DFT results

We ran PBEsol on trigonal Ba$_{3}$Se$_{2}$Te (space group P$\bar{3}$m1) and found that its CBM effective mass is 0.38 m_e.
When tetragonal CsHI$_{2}$ (space group I4/mcm) is calculated with HSE06 (remark: without LO-TO splitting), the highest Γ-point phonon frequency is 684 cm-1.
We ran DD-r²SCANH on monoclinic TiMg$_{2}$GeO$_{6}$ (space group C2/m) (constrained to the Mg$_{2}$SiGeO$_{6}$ lattice) and found that its calculated direct gap E$_{g}$,dir is 4.731 eV.
When orthorhombic AlIn$_{2}$As$_{2}$N (space group Imm2) is calculated with r²SCAN, the formation energy per atom is -0.29 eV per atom.
We ran MACE-MPA-0 (machine-learned potential) on orthorhombic W$_{2}$Hf$_{2}$N$_{3}$ (space group Imm2) and found that its isotropic shear modulus μ (Hill approximation) is 97.53 GPa, its polycrystalline Young's modulus (Hill) is 260.2 GPa, its Poisson's ratio (Hill) is 0.334, its speed of sound (longitudinal, polycrystalline) is 5.115 km/s, its polycrystalline shear wave velocity is 2.554 km/s and its elastic Debye temperature θ$_{D}$ is 370.9 K.
We ran SCAN on rhombohedral AuScTe$_{2}$ (space group R$\bar{3}$m) and found that its CBM effective mass is 0.25 m_e.
Experimentally, Ni2Ta (I4/mmm) has a volume of 13.23 Å³/atom (diffraction). We ran HSE06 on orthorhombic Ni$_{2}$Ta (space group Cmmm) and found that its atomic volume is 12.8 A^3/atom.
We ran HSE06 on FeRh2In (space group P4/mmm) (-3% uniaxial strain along [100]) and found that its calculated E$_{g}$ is 0.00 eV.